Simulation summary

AlOSc2Ti in P4/mmm, No. 123
functional: r2SCAN
density of states within about 0.2 eV of the Fermi level: 0.686 states/eV per atom

delafossite AgAlO2 in R-3m, No. 166
functional: r2SCANh
calculated smallest direct gap: 4.109 eV

AuF6K in R-3, No. 148
functional: r2SCAN
volume: 15 Å³ per atom
lab value: AuF6K (R-3m): volume = 14.83 Å³/atom (diffraction)

Cu2SnBr6 in R-3, at 2 GPa
functional: r2SCAN+D3(BJ)-ATM
calculated band gap: 0.5 eV

HfN4Nb4Zr3 in I4mm, No. 107
functional: r2SCAN
density: 8.473 g/cm³
mean distance to the nearest neighbour: 2.177 Å
lattice constant a: 4.692 Å
lattice constant c: 15.66 Å
mean distance from the Nb site to its first shell of neighbours: 2.163 Å

4H-Ag in P63/mmc, No. 194, (0001) biaxial strain, ε = -1%
functional: MN12-SX
calculated band gap: 0.0 eV
lab value: unstrained Ag (phase not stated): band gap = 0 eV (a metal, no gap)

cristobalite-type AlPO4 in I-4, -1% biaxial strain in the (001) plane
functional: PBEsol
energy relative to the unstrained cell: 0.408 meV/atom
mean in-plane stress, positive in tension: -0.328 GPa

ScIn3S6 in R3
functional: SevenNet-l3i5 (machine-learned potential)
shear modulus (Hill average): 21.09 GPa
Young's modulus (Hill average): 57.65 GPa
elastic constant C11: 110.6 GPa
elastic constant C12: 63.52 GPa
elastic constant C13: 49.65 GPa
elastic constant C33: 103.2 GPa

Mo4RuW in P4/mmm, No. 123
functional: r2SCAN
resistivity times mean free path, ρλ (along c): 13.94 10⁻¹⁶ Ω m²

hexagonal-diamond Ge
functional: LDA
lowest optical phonon at the zone centre (negative if imaginary): 47.55 cm⁻¹

BeNNa in P63/mmc, No. 194
functional: PBEsol
electron effective mass: 0.27 electron masses

In3AlPNSb2 in Pm
functional: HSE12s
remark: doubtful: the cell and its end members may not have kept one structure
energy of mixing from In3AlP2Sb2 and In3AlN2Sb2 in the Pm structure: 77.85 meV/atom

BaIn2O6Sn in R3, No. 146
functional: r2SCAN
volume: 14 Å³ per atom

K2RhO2F in P-3m1
functional: HSE06
formation energy: -1.7 eV per atom

S8Sn3Ti in R-3m, No. 166
functional: GAM
formation energy: -0.3 eV per atom

ordered Sr2Ge0.5Sn0.5 in R-3m, No. 166
functional: r2SCAN
formation energy: -0.7 eV per atom

Cu3Ni in R-3m, No. 166
functional: r2SCAN
formation energy: 0.1 eV per atom

CsK2Br3 in I4/mmm
functional: SevenNet-l3i5 (machine-learned potential)
volume: 43 Å³ per atom

AuCuMg2 in Fm-3m, No. 225
functional: HSEsol+SOC
density of states within about 0.2 eV of the Fermi level: 0.238 states/eV per atom
mean Fermi velocity: 13.51 10⁵ m/s

stannite CdCu2GeSe4 in I-42m, No. 121, (001) biaxial strain, ε = -3.6%
functional: LDA
energy relative to the unstrained cell: 14.42 meV/atom
mean in-plane stress, positive in tension: -2.967 GPa

MgAlIn2 in I-4m2, -3% biaxial strain in the (001) plane
functional: HSE06
lowest optical phonon at the zone centre (negative if imaginary): 84.42 cm⁻¹

AgBaPdSr in Amm2, No. 38
functional: SevenNet-l3i5 (machine-learned potential)
remark: without LO-TO splitting
highest zone-center phonon: 121 cm⁻¹

RbRhSe2 in R-3m
functional: PBEsol
hole mass (harmonic mean over directions): 1.019 m_e
shear modulus (Hill average): 31.15 GPa
Young's modulus (Hill average): 79.33 GPa
elastic constant C11: 125.1 GPa
elastic constant C12: 38.42 GPa

CsInW2O8 in P-3m1, -3% biaxial strain in the (10-10) plane, other dimensions held
functional: PBEsol
static dielectric constant: 6